{"formula": "Bi2VAsO8", "sg": "I-4", "case": "+0.8% biaxial strain in the (110) plane", "xc": "PBE", "volume [Å³ per atom]": 13}
{"formula": "TaSnSe4", "sg": "P-3m1", "xc": "PBE+D3(BJ)", "remark": "without LO-TO splitting", "highest zone-center phonon [cm⁻¹]": 270}
{"formula": "TiVWGe6", "sg": "P2", "case": "+2.4% strain along [010], no Poisson relaxation", "xc": "MACE-MPA-0 (machine-learned potential)", "energy relative to the unstrained cell [meV/atom]": 8.885, "uniaxial stress, positive in tension [GPa]": 7.447}
{"formula": "Sr2TiSnO6", "sg": "P4/mmm", "xc": "r2SCAN", "density [g/cm³]": 5.708, "mean distance to the nearest neighbour [Å]": 2.131, "lattice constant a [Å]": 3.999, "lattice constant c [Å]": 7.965, "mean distance from the Sr site to its 12 nearest neighbours [Å]": 2.824}
{"formula": "TiNbN2", "sg": "Imma", "case": "on the lattice of ZrNbN2", "xc": "r2SCAN", "density of states within about 0.4 eV of the Fermi level [states/eV per atom]": 0.517}
{"formula": "GaAlO3", "sg": "R-3", "case": "uniaxially strained by -1.2% along [0001]", "xc": "LDA", "hole mass (harmonic mean over directions) [m_e]": 1.619}
{"formula": "V2GeO4F2", "sg": "Pnma", "case": "(100) in-plane biaxial strain of -1%", "lab value": "unstrained V2GeO4F2 (Pnma): volume = 11.33 Å³/atom (diffraction)", "xc": "r2SCAN", "volume [Å³ per atom]": 11}
{"formula": "ordered Mg0.4Cd0.2Zn0.4O", "sg": "R3m", "case": "uniaxially strained by -3% along [0001]", "xc": "PBEsol", "hole mass (harmonic mean over directions) [m_e]": 0.694, "energy relative to the unstrained cell [meV/atom]": 6.167, "uniaxial stress, positive in tension [GPa]": -4.918}
{"formula": "RuPtS4", "sg": "Cmmm", "xc": "PBE", "volume [Å³ per atom]": 18}
{"formula": "Li4Fe5Sb3O16", "sg": "P1", "xc": "PBE+U", "largest spin moment on one atom [μB]": 4.300}
{"formula": "Zn6S5Te", "sg": "Cm", "case": "+2% strain along [100], no Poisson relaxation", "xc": "PBE", "electron effective mass [electron masses]": 0.14}
{"formula": "half-Heusler HfPtGe", "xc": "PBEsol", "calculated band gap [eV]": 1.1}
{"formula": "WPI", "sg": "P-6m2", "xc": "LDA", "formation energy [eV per atom]": 0.1}
{"formula": "ScAl3O6", "sg": "P-3m1", "case": "at 8 GPa", "xc": "PBE", "lattice constant a [Å]": 3.101, "lattice constant c [Å]": 11.54, "density [g/cm³]": 3.832, "mean distance to the nearest neighbour [Å]": 1.884, "shortest distance from Al to its first shell of neighbours [Å]": 1.791, "longest distance from Al to its first shell of neighbours [Å]": 2.008}
{"formula": "L12 SnPd3", "sg": "Pm-3m", "xc": "TPSS", "calculated band gap [eV]": 0.0}
{"formula": "K2AgF4", "sg": "C2/m", "lab value": "K2AgF4 (Cmce): volume = 17.95 Å³/atom (200 K, diffraction)", "xc": "SevenNet-l3i5 (machine-learned potential)", "volume [Å³ per atom]": 18}